Q: What does OFR2 give for cadmium orthosilicate in Pbam, orthorhombic?
A: The mean atomic volume is 11 Å^3/atom.

Task: estimate the DFT (PBEsol) result for Bi2Mg4AsPO12 in Amm2, orthorhombic (external pressure of 6 GPa).
Answer: mean atomic volume 12 Å^3/atom

Q: What does DFT (PBEsol) give for IrBaGe3 in I4mm, tetragonal?
A: The mean atomic volume is 21 Å^3/atom.

Task: estimate the SevenNet-l3i5 (machine-learned potential) result for AgHg2InSe4 in I-42m.
Answer: mean atomic volume 30 Å^3/atom

Task: estimate the MS0 result for NbRuRhGa in F-43m.
Answer: mean atomic volume 15 Å^3/atom

Task: estimate the MACE-MPA-0 (machine-learned potential) result for Al6Ti2Y in P6/mmm, hexagonal.
Answer: mean atomic volume 17 Å^3/atom

Q: What does PET-OMat-S (machine-learned potential) give for AGSe in R-3m, rhombohedral?
A: The mean atomic volume is 25 Å^3/atom.
Measurements on AgGaSe2 (I-42d) find a volume of 24.42 Å³/atom (diffraction).

Task: estimate the vdW-DF3-opt1 result for Zn2CuNiAu2Ti2 in P-4m2, tetragonal.
Answer: mean atomic volume 14 Å^3/atom

Task: estimate the r2SCAN meta-GGA result for InScS2 in R-3m, rhombohedral.
Answer: mean atomic volume 23 Å^3/atom

Task: estimate the HSE06 hybrid DFT result for Ga2InB2As5 in R3m, rhombohedral (external pressure of 6 GPa).
Answer: mean atomic volume 19 Å^3/atom

Q: What does PET-MAD-S 1.6 (machine-learned potential) give for Al2Ag2MgSr in C2/m, monoclinic?
A: The mean atomic volume is 22 Å^3/atom.

Task: estimate the HSE06 hybrid DFT result for Al2B3N5 in I-4m2, tetragonal.
Answer: mean atomic volume 7 Å^3/atom